First-principles data

With PET-MAD-S 1.6 (machine-learned potential), we obtain for a neutral vacancy on the Ge sublattice (VGe) in Ti4Si3Ge [Fmmm, #69] (32-atom simulation cell, with respect to the elemental phases) a formation energy E_f of 1.5 eV.
With DFT (PBE), we obtain for Al2In2GaAs2Sb3 [Pm, #6] (remark: doubtful: it includes the strain energy of another functional's geometry) a ΔEf of -0.2 eV/atom.
Calculations on ThSi2-type BaGe2 with optB88-vdW (remark: doubtful: it includes the strain energy of another functional's geometry) yield a ΔEf of -0.5 eV/atom.
Calculations on a Bi atom occupying a Si lattice site (BiSi) in CrSiTe3 [R-3, #148] (on 1 of 6 sublattice sites) with DFT (r2SCAN) (remark: doubtful: the moment doesn't fit the electron count, so bands are partly filled on this k-mesh) yield a net μ_spin per cell of 17.88 μB and a maximum local spin moment of 3.303 μB.
With DFT (PBE), we obtain for an atomically thin sheet of NbW2S6 [Cm, #8] (2-layer) a N(E) within ~0.2 eV of EF of 0.370 states/eV per atom.
Calculations on Si3H [P-3m1, #164] with WC (remark: doubtful: it includes the strain energy of another functional's geometry) yield a ΔEf of 0.0 eV/atom.
Calculations on ScZrCu2 (110) [P4/mmm, #123] (slab thickness = 6.8 Å) with DFT (PBEsol) yield an electron work function of 3.7 eV.
With DFT (PBEsol), we obtain for TiRuGe2O8 [Imm2, #44] a cell volume per atom of 10 Å³ per atom.
With WC, we obtain for B2 NiMn (110) (slab thickness = 16.3 Å) (remark: doubtful: it includes the strain energy of another functional's geometry) an E_surf of 2.2 J/m2.
With SevenNet-l3i5+D3(BJ) (machine-learned potential), we obtain for In6Te3Se2S [Cm, #8] a ΔEf of -0.4 eV/atom.
With CHGNet 0.3.0+D3(BJ) (machine-learned potential), we obtain for ScInO3 [C2/m] a cell volume per atom of 13 Å³ per atom.
Calculations on Ca2N (11-20) [R-3m, #166] (slab thickness = 5.3 Å) with DFT (PBE) yield an electron work function of 1.3 eV. Experiment gives Ca2N (R-3m) a work function of 2.6 eV (plane perpendicular to the anionic electron layer).
With DFT (PBEsol), we obtain for a vanadium atom occupying an Os lattice site in rutile-type OsO2 (on 1 of 8 sublattice sites) a lattice parameter a of 4.488 Å, a c of 3.144 Å, a mean distance between the dopant and its 6 nearest neighbours of 1.939 Å and a relative change in mean atomic volume of -0.785 %.
With DFT (PBE), we obtain for W2GeSi (11-20) [P-6m2, #187] (slab thickness = 4.7 Å) (remark: doubtful: it includes the strain energy of another functional's geometry) an E_surf of 1.9 J/m2.
With PET-OMat-S (machine-learned potential), we obtain for Sn5SiGe6 [P31m, #157] a ΔEf of 0.0 eV/atom.
With PBE+D3, we obtain for a neutral Ga-on-Te antisite (GaTe) (site 2 of 2) in In5GaTe2Se4 [P3m1, #156] (cell size N_atoms = 36) a computed energy separation between the highest filled and lowest empty states of 0.000 eV.
With DFT (PBEsol), we obtain for a Mo atom occupying a Ti lattice site (MoTi) (site 1 of 3) in ZrTiN2 [Pm, #6] (on 1 of 6 sublattice sites) (remark: doubtful: it includes the strain energy of another functional's geometry) an energy of substitution of 2.9 eV.
With DFT (PBE), we obtain for a neutral vacancy on the C sublattice (VC) (site 1 of 5) in Ta2Nb2TiC5 [Cm, #8] (30-atom simulation cell, with respect to the elemental phases) a formation energy E_f of 0.4 eV.
With DFT (LDA), we obtain for MnFeCo2 [P4mm, #99] (remark: doubtful) a computed energy band gap of 0.0 eV.
Calculations on the (010) surface of Ti2CN [Cmmm] (17.0 Å film) with DFT (PBEsol) yield a N(E) within ~0.2 eV of EF of 0.283 states/eV per atom.
Calculations on 4H-SnSe2 with PBE+D3(BJ) yield a cell volume per atom of 26 Å³ per atom. In the lab, SnSe2 (P-3m1) shows a volume of 25.73 Å³/atom (diffraction).
Calculations on a neutral vacancy on the O sublattice (VO) in KReO4 [C2/c, #15] (24-atom simulation cell, with respect to the elemental phases) with DFT (LDA) (remark: doubtful: it includes the strain energy of another functional's geometry) yield a formation energy E_f of 4.5 eV.
Calculations on a neutral vacancy on the As sublattice (VAs) (next to 6 Ir and 3 Sc) in ScIrAs [P31m, #157] (27-atom simulation cell, with respect to the elemental phases) with DFT (PBEsol) yield a formation energy E_f of 0.8 eV.
With DFT (PBEsol), we obtain for TiNiGe (100) [Pnma, #62] (slab thickness = 12.3 Å) an avg. NN distance rNN of 2.372 Å, a slab thickness between the outermost nuclei of 11.44 Å and a closest atom–atom distance of 2.254 Å.
With optB86b-vdW, we obtain for alpha-cristobalite SiO2 (100) [P41212, #92] (slab thickness = 7.6 Å) (remark: doubtful: it includes the strain energy of another functional's geometry) an E_surf of 0.6 J/m2. When SiO2 (amorphous) is measured, the mean surface energy is 0.26 J/m² (siloxane (Si-O-Si) surface).
With DFT (r2SCAN), we obtain for the (110) surface of β-Mn2V2O7 [C2/m] (5.1 Å film) an E_vac − E_CBM of 4.9 eV. When Mn2V2O7 (phase not stated) is measured, the electron affinity is 3.9 eV (intrinsically n-doped film, UPS and optical gap).
Calculations on the (111) surface of CoPd3 [Pm-3m] (4.5 Å film) with DFT (PBE) yield an avg. NN distance rNN of 2.579 Å, a slab thickness between the outermost nuclei of 2.279 Å and a closest atom–atom distance of 2.579 Å.
Calculations on an atomically thin sheet of ZrSnSe2Te2 [Pm, #6] (2-layer) with PBE+D3(BJ) yield an avg. NN distance rNN of 2.756 Å, a thickness t measured between outermost atomic centres of 9.951 Å and a mean interlayer distance of 6.500 Å.
With DFT (PBEsol), we obtain for InAlN2 [Cm, #8] a lattice parameter a of 12.12 Å, a lattice parameter b of 3.307 Å, a c of 5.771 Å and a β (conventional cell) of 117.7 degrees.
With LAK, we obtain for a neutral interstitial Li atom (Li_i) in GeSi2N4 [Cc, #9] (28-atom simulation cell, with respect to the elemental phases) (remark: doubtful: it includes the strain energy of another functional's geometry) a formation energy E_f of 4.6 eV.
With DFT (PBEsol), we obtain for In5P2As3 (11-20) [R3m, #160] (slab thickness = 6.4 Å) an E_vac − E_CBM of 4.6 eV.
With DFT (PBEsol), we obtain for a (100) slab of Pt2GeSi (roughly 7 angstroms thick, using the ordered phase's crystallographic axes, outermost germanium atoms replaced by tin) an electron work function of 4.7 eV.